DFT results

PET-OMAD-S (machine-learned potential) run on WTiSi2 (P-6m2) finished: lowest ω_opt(Γ) (< 0 if imaginary) = 163.6 1/cm
r²SCAN+rVV10 run on (10-10) hexagonal close-packed iridium surface, 14.3 Å thick film finished: mean density of states in a window of roughly ±0.2 eV centred on EF = 1.332 states/eV per atom
MACE-MPA-0 (machine-learned potential) run on ScNbO4 (Cmc21) finished: volume per atom = 13.2 Å^3/atom
rev-vdW-DF2 run on 2H-tungsten disulphide (P6_3/mmc), free-standing 2D crystal, 4 layers thick finished: electron affinity (EA) = 4.26 eV [lab value: WS2 (R3m): electron affinity = 3.62 eV (film, 1 layer, inverse photoemission with UPS)]